With LDA, we obtain for matlockite PbFCl (P4/nmm) a calculated minimum vertical band gap of 3.242 eV. Experiment gives it a band gap of 5.2 eV (single crystal, reflection spectroscopy). With HSE06@PBE, we obtain for a two-dimensional crystal of indium(II) telluride (InTe) (P6₃/mmc) (3 layers) a calculated minimum vertical band gap of 1.300 eV. Experimentally, InTe (P63/mmc) has a band gap of 2.1 eV (film, 1 layer, scanning tunnelling spectroscopy). With PBEsol, we obtain for the Hg₄S₂SeTe (010) surface (Cm) (8.6 Å film) an ionisation energy of 5.29 eV. With PBE, we obtain for D03 CoFe₃ a net magnetic moment μ of 2.32 μB per atom. Experimentally, CoFe3 (phase not stated) has a saturation moment per atom of 2.5 μB (approximate peak value of Fe-Co alloys near this composition). Calculations on Sn incorporated on the Al sublattice (Sn_Al) (4-fold site) in sillimanite (Al₂SiO₅) (Pnma) (1 in 8) with r²SCAN yield a total spin magnetic moment of the cell of 1 μB and a maximum spin magnetic moment on a single atom of 0.366 μB. With PBE, we obtain for the W₂Al (001) surface (Fmmm) (19.6 Å film) a work function φ of 5.56 eV. With PBE, we obtain for Ga incorporated on the Be sublattice (Ga_Be) in α-quartz beryllium difluoride (1 in 9) (remark: doubtful) a lattice volume change on a per-atom basis of 8.141 %. With PBEsol+D3(BJ), we obtain for SnGe₂Si₇C₂ (Cm) a calculated electronic band gap of 0.00 eV.